Calculated properties

TiCu3Zn4 [P4/mmm, No. 123], Pd incorporated on the Cu sublattice (site 3 of 3), 1 of 12 replaced by BEEF-vdW (remark: doubtful: it includes the strain energy of another functional's geometry) => energy of substitution -0.59 eV
Y4Se3S [Pm-3m, No. 221], La incorporated on the Y sublattice (next to 6 Se), 1 of 16 replaced by r2SCAN meta-GGA => unit-cell edge length a 5.730 angstrom, mean distance between the dopant and its 6 nearest neighbours 2.942 angstrom, relative change in volume per atom 1.316 %
(10-10) GdPdTl surface [P-62m, No. 189], d_slab = 20.0 Å by HISS => calculated E_gap 0.00 eV
Rh2Ni3, (0001)-oriented film, ~10 Å slab cut parallel to {111} of the cubic parent structure, with Co occupying the outermost Ni sites by HSE06 hybrid DFT => mean density of states in a window of roughly ±0.2 eV centred on E_F 0.375 states/eV per atom, spin polarization P close to the Fermi level -19.44 %, largest single-site spin moment (m_max) 2.322 Bohr magnetons
(010) Ag2SiTe3 surface [Imm2, No. 44], d_slab = 12.9 Å by GGA-PBEsol => electron work function 4.74 eV
RuIr2Co2 [P-3m1], (10-10) surface, 4.6 Å film by DFT-LDA => mean density of states in a window of roughly ±0.2 eV centred on E_F 1.509 states/eV per atom, spin polarization P close to the Fermi level -35.99 %, largest single-site spin moment (m_max) 1.842 Bohr magnetons
W2Pt6CuAg3 [I4mm, No. 107] by OFR2 => mean density of states in a window of roughly ±0.4 eV centred on E_F 0.628 states/eV per atom
MAX-phase Nb2GaC by HSE06 hybrid DFT => mean density of states in a window of roughly ±0.2 eV centred on E_F 0.355 states/eV per atom
Pd2Ni5 [R-3m, No. 166], Co incorporated on the Ni sublattice (site 1 of 3), with 20% cobalt by PBEsol+DMFT => largest long-lived d-shell local moment in the paramagnetic state 1.548 Bohr magnetons, largest instantaneous d-shell magnetic moment 1.880 Bohr magnetons
(11-20) NaMgCuF6 surface [P312, No. 149], d_slab = 10.3 Å by HSE06 hybrid DFT (remark: doubtful: the run may have ended in a false, metastable or unconverged electronic or spin state) => valence band maximum below the vacuum level 9.74 eV
SnHgSe2 [R3m, No. 160], nanosheet, 2-layer slab by DFT-LDA => cleaving energy 0.34 J/m^2
Mg8Bi [I4/mmm, No. 139] by GGA-PBEsol => bulk modulus K 39 GPa
La2Pd2In [P4/mbm, No. 127], neutral Pd antisite on the In site, 30-atom simulation cell by vdW-DF => mean density of states in a window of roughly ±0.4 eV centred on E_F 0.650 states/eV per atom
(11-20) KAgF6 surface [R-3m, No. 166], d_slab = 7.7 Å by mBEEF (remark: doubtful: it includes the strain energy of another functional's geometry) => surface formation energy 0.14 J/m^2
hexagonal perovskite Ba5Nb4O15 by r²SCAN0 => calculated E_gap 5.29 eV; vs observed: band gap = 3.59 eV (powder, UV-vis diffuse reflectance)
α-Zn3P2 [P42/nmc, No. 137], Co incorporated on the Zn sublattice (site 2 of 3), 1 of 24 replaced by HSE06 hybrid DFT => unit-cell edge length a 8.082 angstrom, c 11.40 angstrom, mean distance between the dopant and its 4 nearest neighbours 2.413 angstrom, relative change in volume per atom -0.476 %
Sn3Ge2SiN8 [R3m], neutral N vacancy (site 4 of 4), 56-atom cell by HISS => largest single-site spin moment (m_max) 0.105 Bohr magnetons
H-phase Ti2AlN, Co incorporated on the Al sublattice, 1 of 8 replaced by r2SCAN meta-GGA => unit-cell edge length a 2.971 angstrom, c 13.53 angstrom, mean distance between the dopant and its 12 nearest neighbours 2.868 angstrom, relative change in volume per atom -1.124 %
Ba3MoWO9 [R3c, No. 161] by GAM => hole effective mass (harmonic mean over directions) 5.762 m0
U2SbN2 [P-3m1, No. 164], Se incorporated on the Sb sublattice, 1 of 6 replaced by GGA-PBEsol => unit-cell edge length a 3.813 angstrom, c 7.065 angstrom, mean distance between the dopant and its 18 nearest neighbours 3.430 angstrom, relative change in volume per atom -1.115 %
Ruddlesden-Popper Sr3Fe2O6, Cd incorporated on the Fe sublattice, 1 of 8 replaced by r2SCAN meta-GGA (remark: not the ground state) => mean density of states in a window of roughly ±0.4 eV centred on E_F 0.106 states/eV per atom, total spin magnetic moment of the cell 33.62 Bohr magnetons, largest single-site spin moment (m_max) 3.782 Bohr magnetons
monoclinic Cu2SiS3, Mo incorporated on the Si sublattice, 1 of 6 replaced by HSE06 hybrid DFT (remark: doubtful: it includes the strain energy of another functional's geometry) => energy of substitution 1.13 eV
(10-10) V2W surface [P-3m1, No. 164], d_slab = 14.7 Å by HSE06 hybrid DFT => calculated E_gap 0.00 eV
Hf3Zr2TiN6 [P-3m1, No. 164], C incorporated on the N sublattice (site 2 of 3), 1 of 24 replaced by GGA-PBEsol => mean density of states in a window of roughly ±0.4 eV centred on E_F 0.319 states/eV per atom